Computed values

formula & space group & system & theory & remark & V/N [Å^3/atom] & measured \\
\hline
TaSi$_3$C$_4$ & No. 38 & under 12 GPa & DFT-PBEsol & - & 10.8 & - \\
La$_6$Al$_2$NO & No. 225 & - & DFT-PBEsol & - & 24.9 & - \\
Tl$_2$TeCl$_4$Br$_2$ & No. 139 & - & DFT (LDA) & - & 27.2 & - \\
NaBrF6 & R-3m & - & DFT-PBEsol & - & 15.5 & - \\
La$_2$AsBi & No. 227 & - & DFT-r2SCAN & - & 33.1 & - \\
intermetallic NbRuIrCu & No. 47 & (001) biaxial strain, ε = +1.2% & PET-OMAD-S (machine-learned potential) & - & 14.1 & - \\
wurtzite ZnTe & No. 186 & (11-20) biaxial strain, ε = +3% & DFT-PBEsol & - & 28.9 & unstrained ZnTe (P63mc): volume 27.59 Å³/atom (diffraction) \\
silver cobalt aluminum telluride AgCo$_2$AlTe$_4$ & No. 121 & - & DFT-r2SCAN & not the ground state; doubtful & 26.2 & - \\